Within GGA-PBEsol, Ta2NbC3 (C2/m) is found to have a DOS near E<sub>F</sub> (about ±0.4 eV) of 0.319 states/eV per atom.

Within GGA-PBE, the barium tin lead oxide Ba<sub>2</sub>SnPbO<sub>6</sub> (Fm-3m, #225) (remark: doubtful: it includes the strain energy of another functional's geometry) is found to have a mixing energy relative to BaSnO<sub>3</sub> and BaPbO<sub>3</sub> in the Pm-3m structure of 2.866 meV atom⁻¹.

Within DFT-LDA, a two-dimensional (2D) nanosheet of WSSe (P-3m1, #164) (1 layer) (remark: doubtful) is found to have an electron affinity (EA) of 3.55 eV.

As measured, NiS (R3m) has a formation enthalpy of -82 kJ/mol (millerite, 298.15 K). millerite (NiS) (R3m) was studied in optB86b-vdW (remark: doubtful: it includes the strain energy of another functional's geometry), where its formation energy from the elements equals -0.51 eV/atom.

The (10-10) surface of intermetallic Pd<sub>2</sub>In<sub>3</sub> (P-3m1, #164) (8.0 Å film) was studied in GGA-PBE, where its surface energy per unit area equals 0.97 J m⁻².

Within HSEsol, B<sub>2</sub>NP (R3m, #160) is found to have a theoretical bandgap energy of 1.07 eV.

A two-dimensional (2D) nanosheet of BO<sub>2</sub>N (Pmm2, #25) (1 layer) was studied in PBE+D4, where its theoretical lowest direct bandgap equals 0.328 eV.

The neutral N interstitial (N<sub>i</sub>) in trigonal Se (P3<sub>2</sub>21, #154) (27-atom cell, from the pure elements) was studied in PBE+D3(BJ) (remark: doubtful), where its defect formation enthalpy ΔH<sub>f</sub> equals 2.87 eV.

Within r²SCAN, Ca<sub>6</sub>Ag<sub>6</sub>SbAsP<sub>4</sub> (P-6, #174) is found to have a formation energy from the elements of -0.85 eV/atom.

Experimentally, InSe (R3m) has a work function of 4.5 eV ((001) face, XPS secondary-electron cutoff). The (110) surface of rock-salt InSe (Fm-3m, #225) (8.4 Å film) was studied in PW91, where its work function equals 4.31 eV.

A two-dimensional (2D) nanosheet of tantalum selenide TaSe<sub>2</sub> (P6<sub>3</sub>/mmc, #194) (3 layers) was studied in PBE+D3(BJ), where its energy of cleavage equals 0.58 J m⁻².

The (101) surface of intermetallic CuBi<sub>2</sub> (I4/mcm, #140) (8.8 Å film) was studied in GGA-PBE (remark: doubtful: it includes the strain energy of another functional's geometry), where its surface energy per unit area equals 0.27 J m⁻².

Within DFT-LDA, the (001) surface of baddeleyite-type TaNO (10.3 Å film) is found to have an IP of 7.25 eV.

Within GGA-PBEsol, Fe3Sn (Fm-3m) is found to have a formation energy from the elements of 0.04 eV/atom.

The (100) surface of ordered NiGe<sub>0.5</sub>Si<sub>0.5</sub> (Pmn2<sub>1</sub>, #31) (8.4 Å film) was studied in MACE-MPA-0 (machine-learned potential), where its surface energy per unit area equals 1.58 J m⁻².

Co3ZnF8 (P2/m) was studied in GGA-PBE, where its volume equals 12.1 Å³ per atom.

Within GGA-PBE, the (11-20) surface of titanium niobium aluminum carbide TiNbAlC (P-3m1, #164) (4.6 Å film) is found to have a work function of 3.66 eV.

Within GGA-PBE, the (001) surface of cadmium tin oxide CdSnO<sub>3</sub> (C2/m, #12) (14.4 Å film) is found to have an electron affinity (EA) of 6.22 eV.

The (110) surface of intermetallic TiAu<sub>2</sub> (I4/mmm, #139) (7.2 Å film) was studied in GGA-PBEsol, where its mean NN distance equals 2.756 angstrom, its film thickness (nucleus to nucleus) equals 4.821 angstrom and its minimum distance between any two atoms equals 2.735 angstrom.

The (111) surface of antifluorite Rh<sub>2</sub>P (15.8 Å film) was studied in GGA-PBE, where its work function equals 4.69 eV.

Within r²SCAN, Cs incorporated on the K sublattice (Cs<sub>K</sub>) in hieratite (K<sub>2</sub>SiF<sub>6</sub>) (1 in 8) is found to have an energy of substitution of 0.23 eV.

Within revPBE, AlGa<sub>2</sub>PAs<sub>2</sub> (Imm2, #44) is found to have a theoretical lowest direct bandgap of 1.166 eV.

Within r²SCAN, a neutral native O interstitial (O<sub>i</sub>) in cubic perovskite SrSiO<sub>3</sub> (40-atom cell, from the pure elements) is found to have a defect formation enthalpy ΔH<sub>f</sub> of 3.25 eV.

Vanadium incorporated on the Ti sublattice in PX-phase PbTiO<sub>3</sub> (12.5% V) was studied in DFT-LDA, where its total magnetization of the cell equals 1 μ_B and its largest on-site spin moment equals 0.928 μ_B.

Within r²SCAN, In<sub>2</sub>GaAsP<sub>2</sub> (P4mm, #99) is found to have a DOS near E<sub>F</sub> (about ±0.4 eV) of 0.344 states/eV per atom.

Within GGA-PBE, the titanium tantalum silicide TiTaSi<sub>4</sub> (C2/m, #12) is found to have an a of 13.79 angstrom, a unit-cell parameter b of 3.558 angstrom, a cell parameter along the c axis of 7.196 angstrom, a D<sub>calc</sub> of 6.415 g cm⁻³, a mean NN distance of 2.509 angstrom and an angle β between the conventional lattice vectors a and c of 90.07 °.

Experiment gives InP (cubic, F-43m) an electron affinity of 4.38 eV. Within r²SCAN, the (10-10) surface of wurtzite InP (14.2 Å film) is found to have an electron affinity (EA) of 4.07 eV.

ordered Sn<sub>0.5</sub>Si<sub>0.25</sub>Ge<sub>0.25</sub>O<sub>2</sub> (Immm, #71) was studied in GGA-PBEsol, where its direction-averaged hole mass m<sub>h</sub> (harmonic mean) equals 1.387 m0.

Within PET-OMAD-S (machine-learned potential), the scandium tantalum oxide ScTaO<sub>4</sub> (Cmmm, #65) is found to have a volume of 11.8 Å³ per atom.

As measured, NaReO4 (I41/a) has a = 5.37, c = 11.74 Å (H0_4 type). the sodium rhenium oxide NaReO<sub>4</sub> (I4<sub>1</sub>/a, #88) was studied in GGA-PBEsol (remark: doubtful), where its cell parameter along the c axis equals 11.55 angstrom.

The (11-20) surface of lanthanum yttrium oxide LaYO<sub>3</sub> (P3m1, #156) (5.7 Å film) was studied in MACE-MPA-0 (machine-learned potential), where its surface energy per unit area equals 1.20 J m⁻².

Within GGA-PBE, the (110) surface of ScBN<sub>2</sub> (C2/m, #12) (7.8 Å film) is found to have an IP of 4.32 eV.